Q: What does LAK give for the barium indium aluminum oxide Ba2InAlO5 in Imma, orthorhombic (remark: doubtful: it includes the strain energy of another functional's geometry)?
A: The formation energy is -2.9 eV/atom.

Q: What does HSE06 give for the hafnium copper carbide Hf2CuC in P63/mmc, hexagonal (remark: doubtful: it includes the strain energy of another functional's geometry)?
A: The formation energy is -0.5 eV/atom.

Task: estimate the PBEsol result for Ga3BN2P2 in P-4m2.
Answer: formation energy -0.3 eV/atom

Task: estimate the rVV10 result for Sc2GeSb2Te7 in P-3m1, trigonal.
Answer: formation energy -0.5 eV/atom

Q: What does LDA give for the manganese scandium oxide MnSc2O in R3m, rhombohedral (remark: doubtful: it includes the strain energy of another functional's geometry)?
A: The formation energy is -1.5 eV/atom.

Q: What does PBEsol give for the yttrium gold oxide Y2AuO2 in I4/mmm, tetragonal?
A: The formation energy is -2.7 eV/atom.

Q: What does PET-OMAD-S (machine-learned potential) give for CuAlSeTe in Cc, monoclinic?
A: The formation energy is -0.4 eV/atom.

Task: estimate the HSE06 result for Rh3Ag intermetallic in Cmmm, orthorhombic (remark: doubtful: it includes the strain energy of another functional's geometry).
Answer: formation energy 0.3 eV/atom

Q: What does BLYP give for Co2AgSn4 intermetallic in R-3m, rhombohedral?
A: The formation energy is 0.2 eV/atom.

Task: estimate the LDA result for Ag3PO4 in R3c, rhombohedral.
Answer: formation energy -1.2 eV/atom
As measured, Ag3PO4 (P-43n) has a formation enthalpy of -1.2804 eV/atom.

Q: What does r2SCAN+SOC give for HfTi2S3Se2Te in Cm, monoclinic (remark: doubtful: it includes the strain energy of another functional's geometry)?
A: The formation energy is -1.4 eV/atom.

Task: estimate the PBEsol result for the cesium silver thorium sulfide Cs2Ag2ThS4 in C2/m, monoclinic.
Answer: formation energy -1.2 eV/atom

Q: What does SOGGA give for Ba2Cu2HfSeS4 in C2/m, monoclinic?
A: The formation energy is -1.4 eV/atom.

Task: estimate the MS-B86bl result for HfSc2Au intermetallic in P4/mmm, tetragonal.
Answer: formation energy -0.4 eV/atom

Q: What does r2SCAN-L give for GePbSi2C3Sn in Cm (remark: doubtful: it includes the strain energy of another functional's geometry)?
A: The formation energy is 0.6 eV/atom.

Task: estimate the RPA@r2SCAN result for Sc2ZnSiO6 in R3.
Answer: formation energy -3.1 eV/atom

Task: estimate the MACE-MPA-0 (machine-learned potential) result for Bi2GeTe4 in C2/m.
Answer: formation energy -0.2 eV/atom
Experimentally, Bi2GeTe4 (R-3m) has a formation enthalpy of -149.8 kJ/mol (powder, 298 K, EMF of concentration cells).

Q: What does r2SCAN+rVV10 give for the barium strontium tungsten oxide BaSrW2O8 in I-4, tetragonal?
A: The formation energy is -2.9 eV/atom.

Q: What does PET-MAD-S 1.6 (machine-learned potential) give for Mg3Pt2AuGa3 intermetallic in P-62m, hexagonal (remark: doubtful: it relaxed to a cell whose proportions differ from the given one's by over 8%)?
A: The formation energy is -0.6 eV/atom.

Task: estimate the r2SCAN+rVV10+SOC result for the rubidium silver indium bromide Rb2AgInBr4 in P2/m, monoclinic.
Answer: formation energy -1.4 eV/atom

Task: estimate the RPA@r2SCAN result for NbW2Mo in Fm-3m.
Answer: formation energy 0.0 eV/atom

Q: What does LDA give for CaZrZnGa intermetallic in F-43m, cubic?
A: The formation energy is -0.3 eV/atom.

Task: estimate the PET-OMAD-S (machine-learned potential) result for GaAlP2 in P21/m.
Answer: formation energy -0.3 eV/atom

Task: estimate the MACE-MPA-0 (machine-learned potential) result for SrCuAgSiSSe3 in P1, triclinic.
Answer: formation energy -0.8 eV/atom